Simulation summary

| Crystal | Space group | Case | Method | Remark | Result | lab value |
|---|---|---|---|---|---|---|
| orthorhombic GeHf₂O₈Zr | Pmm2 | - | PBEsol | - | formation energy -2.93 eV/atom | - |
| trigonal Al₅Cu | P3̄m1 | in the unit cell of TiAl₅ | PBE | - | density of states within about 0.4 eV of the Fermi level 0.385 states/eV per atom | - |
| TiSnSe4 | P2/m | -1% biaxial strain in the (100) plane | LDA | - | density of states within about 0.2 eV of the Fermi level 0.293 states/eV per atom; energy relative to the unstrained cell 1.328 meV/atom; mean in-plane stress, positive in tension -0.964 GPa | - |
| Ge3SiO8 | R-3 | - | mBJ | - | electron effective mass 0.28 m_e | - |
| Ba2ZrSnO6 | P4/mmm | +3% uniaxial strain along [001] | WC | doubtful | hole mass (harmonic mean over directions) 1.529 m_e | - |
| tetragonal ordered LiCl₀.₈Br₀.₂ | I4/mmm | at 8 GPa | PBEsol | without LO-TO splitting | highest zone-center phonon 434 cm-1 | LiCl0.8Br0.2 (alloy, Fm-3m): highest zone-centre phonon = 189 cm⁻¹ (film, 295 K, far-infrared transmission minimum) |
| tetragonal HfO₆Pb₂Sn | I4mm | at 6 GPa | mBJ | - | hole mass (harmonic mean over directions) 0.729 m_e | - |
| triclinic sodium manganese dioxide (NaMnO₂) | P1̄ | uniaxial [001] strain of +1%, laterally clamped | PET-OMat-S (machine-learned potential) | - | energy relative to the unstrained cell 0.617 meV/atom; uniaxial stress, positive in tension 1.700 GPa | - |
| monoclinic GeN₄Si₂ | Pm | at 10 GPa | HSE06@PBE | - | theoretical smallest direct gap 5.785 eV | - |
| Zn3P2 | Pn-3m | - | SevenNet-0 (machine-learned potential) | - | volume 18.7 Å³/atom | Zn3P2 (P42/nmc): volume = 18.59 Å³/atom (diffraction) |
| orthorhombic B₄CrSc | Pbam | - | PBE | - | volume 9.0 Å³/atom | - |
| tetragonal Co₄MgO₅ | I4̄m2 | - | PBEsol | - | magnetic moment 1.02 μB/atom | - |
| hexagonal F₉Fe₂Rb₃Zn | P6₃/mmc | - | PBE+U | - | formation energy -2.79 eV/atom | - |
| orthorhombic ordered Sn₀.₅Si₀.₅O₂ | Cmmm | uniaxial [100] strain of +0.8% | PBEsol | without LO-TO splitting | highest zone-center phonon 819 cm-1 | - |
| SeTeZr | - | freestanding sheet | r2SCAN+D3(BJ)-ATM | doubtful: differences from other cells or methods may come from unequal k-meshes, smearings or other settings | mean in-plane Young's modulus of the sheet 55.60 N/m | - |
| trigonal IMgPZn | P3m1 | at 2 GPa | PBEsol | - | hole mass (harmonic mean over directions) 0.526 m_e | - |